Simulation summary

In2GaAs2Sb (space group Imm2, orthorhombic)
functional: r2SCAN
V/N: 28.5 A^3/atom

HfTiSi2 (space group Pmm2)
functional: PBE
mean density of states in a window of roughly ±0.4 eV centred on EF: 0.484 states/eV per atom

Ta4SnSe10 (space group R3m, rhombohedral), (0001) in-plane biaxial strain of +2.4%
functional: PBE+D3(BJ)
remark: doubtful
mean density of states in a window of roughly ±0.4 eV centred on EF: 0.626 states/eV per atom

W4SeTe7 (space group P3m1, trigonal)
functional: r2SCAN
remark: doubtful: it includes the strain energy of another functional's geometry
formation energy: -0.13 eV per atom

TaAl2 (space group P6222), at 12 GPa
functional: AM05
mean density of states in a window of roughly ±0.2 eV centred on EF: 0.669 states/eV per atom

Ru2FeNi (space group C2/m, monoclinic)
functional: MACE-MPA-0 (machine-learned potential)
remark: without LO-TO splitting
maximum zone-center phonon frequency (no LO-TO splitting): 202 cm⁻¹

Ruddlesden-Popper Ba2ZrO4
functional: PBEsol
remark: doubtful
V/N: 16.6 A^3/atom
observed: volume 17.16 Å³/atom (diffraction)

Pt3NiGeSi3 (space group Pm), +3% uniaxial strain along [001]
functional: r2SCAN+rVV10
mean density of states in a window of roughly ±0.2 eV centred on EF: 0.298 states/eV per atom

CoPtNi2Si4 (space group Pm, monoclinic), (010) in-plane biaxial strain of -1%
functional: PBE
lattice constant a: 5.201 Å
cell length b: 3.426 Å
cell length c: 11.52 Å
volumetric mass density: 7.828 g/cm³
mean nearest-neighbor separation: 2.301 Å
shortest Co nearest-neighbour distance: 2.275 Å

Ag2CuAl2 (space group R3m, rhombohedral)
functional: PBEsol
lattice constant a: 2.851 Å
cell length c: 32.62 Å
volumetric mass density: 7.230 g/cm³
mean nearest-neighbor separation: 2.639 Å

SbB2N3 (space group P-6m2), on the lattice of AlB2N3
functional: LDA
remark: doubtful
mean density of states in a window of roughly ±0.4 eV centred on EF: 0.272 states/eV per atom

rhombohedral GeSe (space group R3m)
functional: PET-OMat-S (machine-learned potential)
V/N: 23.9 A^3/atom
observed: GeSe (Pnma): volume 22.57 Å³/atom (diffraction)

Co2Ni2Cu (space group R3m, rhombohedral), (0001) in-plane biaxial strain of +1.5%
functional: LDA
remark: doubtful
strain along the (0001) plane normal: -0.923 %

SnF2 (space group P4_2/mnm, tetragonal)
functional: MACE-MPA-0 (machine-learned potential)
remark: doubtful
relative total energy (P212121 phase taken as zero): 91.38 meV/atom

Pd2TeSe3 (space group P2_1, monoclinic), uniaxial [001] strain of -0.5%
functional: PBEsol
lattice constant a: 6.268 Å
cell length b: 6.262 Å
cell length c: 6.234 Å
volumetric mass density: 7.837 g/cm³
mean nearest-neighbor separation: 2.566 Å
shortest Se nearest-neighbour distance: 2.539 Å

TiS2 (space group P-3m1, trigonal), (0001) in-plane biaxial strain of +1.2%
functional: r2SCAN+rVV10
remark: without LO-TO splitting
maximum zone-center phonon frequency (no LO-TO splitting): 369 cm⁻¹